| compound | symmetry | system | theory | remark | result | measured |
|---|---|---|---|---|---|---|
| face-centered cubic metallic silver | - | - | RPBE | - | average volume per atom 18.8 Å³ per atom | volume 16.87 Å³/atom (diffraction) |
| BaSrTiRuO6 | P4mm | -2.25% biaxial strain in the (110) plane | DFT (PBE) | - | a-axis length 3.959 angstrom; lattice parameter c 7.863 angstrom; calculated density 6.335 g/cc; nearest-neighbor distance averaged over all atoms 2.112 angstrom; shortest bond length from O to its first coordination sphere 1.889 angstrom; maximum first-shell bond length around oxygen 2.021 angstrom | - |
| Ta3ZrC4 | C2/m | - | PET-OMat-S (machine-learned potential) | - | minimum optical phonon frequency ω_min at the Γ point (imaginary modes negative) 91.05 cm-1 | - |
| tungstia (WO3) | Cmcm | - | PET-OMAD-S (machine-learned potential) | - | average volume per atom 14.0 Å³ per atom | WO3 (P21/c): volume 13.24 Å³/atom (diffraction) |
| ZrSiC2 | P3m1 | P3m1 order with 38% unlike pairs | DFT (PBE) | - | heat of formation -0.05 eV/atom | - |
| Bi2PbSe4 | - | atomically thin sheet, +2% uniaxial strain in its plane, at right angles to a shortest lattice vector | DFT (r2SCAN) | - | CBM effective mass 0.13 mₑ | - |
| TiCa2SiO6 | P4/mmm | +1% uniaxial strain along [110] | DFT (PBEsol) | doubtful | CBM effective mass 0.54 mₑ | - |
| HfSi7C8 | P3m1 | - | SevenNet-l3i5 (machine-learned potential) | - | second-order elastic constant C44 45.38 GPa; Poisson's ratio νH in the Hill approximation 0.309; longitudinal sound velocity vl (polycrystalline) 8.335 km s⁻¹; polycrystalline shear wave velocity 4.384 km s⁻¹; Debye temperature from elastic constants 652.9 K | - |
| CsSnClI2 | Pmmm | -1.5% uniaxial strain along [010] | revPBE | - | CBM effective mass 0.80 mₑ | - |
| Ni6GaAl | P4/mmm | - | DFT (PBEsol) | - | spin polarization around the Fermi energy -39.97 %; largest local magnetic moment (spin contribution) 0.247 Bohr magnetons | - |
| ordered W0.25Mo0.75S2 | Pmm2 | - | MACE-MPA-0+D3(BJ) (machine-learned potential) | - | K0 74 GPa | - |
| PbCu2O2 | C2/c | - | DFT (PBE) | - | shortest bond length from Cu to its first coordination sphere 1.874 angstrom; maximum first-shell bond length around copper 1.879 angstrom | - |
| Sn2ZrPb3O9 | Cmmm | - | DFT (r2SCAN) | doubtful | hole effective mass mh* harmonically averaged over directions 0.619 mₑ | - |
| AgCsF3 perovskite | I4/mcm | +1.5% biaxial strain in the (001) plane | MACE-MPA-0 (machine-learned potential) | - | energy relative to the unstrained structure 0.808 meV/atom; avg. in-plane stress (+ = tension) 0.427 GPa | - |
| InGaPAs | Pm | +1.2% biaxial strain in the (100) plane | DFT (PBEsol) | - | energy relative to the unstrained structure 1.924 meV/atom; avg. in-plane stress (+ = tension) 1.172 GPa | - |
| molybdenum(IV) telluride (MoTe2) | - | atomically thin sheet, +3.6% biaxial strain in its plane | DFT (PBEsol) | - | energy relative to the unstrained structure 28.83 meV/atom; mean normal membrane stress (tension positive) 3.473 N/m | - |
| SnHfS3Se | P3m1 | - | DFT-LDA | - | heat of formation -1.08 eV/atom | - |
| TiFeLaCaO6 | F-43m | - | SCAN | doubtful: the run may have ended in a false, metastable or unconverged electronic or spin state | average DOS within approximately ±0.2 eV of the Fermi level 0.617 states/eV per atom; spin polarization around the Fermi energy -39.92 %; largest local magnetic moment (spin contribution) 2.183 Bohr magnetons | - |
| CaScSi | P4/nmm | - | DFT (PBE) | - | computed band gap 0.00 eV | - |
| wurtzite SiGe | P63mc | - | GFN1-xTB (tight binding) | - | longitudinal sound velocity vl (polycrystalline) 5.903 km s⁻¹; polycrystalline shear wave velocity 3.222 km s⁻¹; Debye temperature from elastic constants 375.4 K | - |
| ordered Hf0.5Zr0.5O2 | P21/m | +1.6% biaxial strain in the (001) plane | WC | - | computed band gap 4.12 eV | - |
| Bi2Te2S | - | atomically thin sheet | PW91 | - | CBM effective mass 0.10 mₑ | - |
| Ti2AlCuO6 | R3 | - | AM05 | doubtful | hole effective mass mh* harmonically averaged over directions 4.137 mₑ | - |
| stannic sulfide (SnS2) | - | atomically thin sheet, +1.5% biaxial strain in its plane | DFT (PBE) | - | VBM depth below vacuum 6.91 eV | - |
| MnTaB2 | Amm2 | - | PET-OMat-S (machine-learned potential) | - | average volume per atom 10.0 Å³ per atom | - |
| InCo4Fe2Ge | R-3m | - | SevenNet-0 (machine-learned potential) | - | average volume per atom 12.5 Å³ per atom | - |
| FeRuBi2O6 | R3 | -4.5% biaxial strain in the (0001) plane, other dimensions held | DFT (PBE) | - | total magnetic moment per atom 0.39 Bohr magnetons per atom | - |
| Sc3C2I | P-3m1 | - | PET-OMAD-S (machine-learned potential) | - | K0 97 GPa | - |
| SrLaCuO4 | I4mm | +3% biaxial strain in the (001) plane, other dimensions held | DFT (PBEsol) | - | average DOS within approximately ±0.2 eV of the Fermi level 0.250 states/eV per atom; energy relative to the unstrained structure 20.03 meV/atom; avg. in-plane stress (+ = tension) 8.052 GPa | - |
| AlGa2In3N6 | Cm | - | DFT (PBEsol) | - | average volume per atom 13.2 Å³ per atom | - |
| EuPd2Ge2 | P4/nmm | +1.5% biaxial strain in the (110) plane | PW91 | - | largest local magnetic moment (spin contribution) 6.673 Bohr magnetons | - |
| SnPbO2 | P4mm | - | HSE06@PBE | - | computed direct band gap 2.539 eV | - |